Calculated properties

According to MS-B86bl, a (100) film of SrAu5Zn (about 11 Å thick, with Pt for the outermost Au) has a calculated bandgap energy of 0.00 eV.

At the HSEsol level, CsAgSnCl6(11-20) (space group P312) (10.2 Å film) shows a calculated bandgap energy of 2.64 eV.

At the vdW-DF3-opt2 level, VRh3Ga2(110) (space group P4/mmm) (8.0 Å film) shows a calculated bandgap energy of 0.00 eV.

According to DFT (r2SCAN), Na4H4ClF7 (space group Cm) has a calculated bandgap energy of 6.65 eV.

At the hybrid DFT (HSE06) level, ordered Sn0.4Ge0.6Se0.2Te0.8(100) (space group Imm2) (6.3 Å film) shows a calculated bandgap energy of 0.22 eV.

At the HISS level, the (100) surface of RbCuO2 (space group Cmcm) (9.7 Å film) shows a calculated bandgap energy of 3.39 eV.

At the DFT (r2SCAN) level, ordered GaP0.6As0.4(010) (space group Cm) (7.8 Å film) shows a calculated bandgap energy of 1.42 eV. Experimentally, bulk GaP0.6As0.4 (alloy, F-43m) has a band gap of 2.1 eV (300 K).

According to DFT (r2SCAN), the (101) surface of Ca4SnP (space group P4/mmm) (12.3 Å film) has a calculated bandgap energy of 0.00 eV.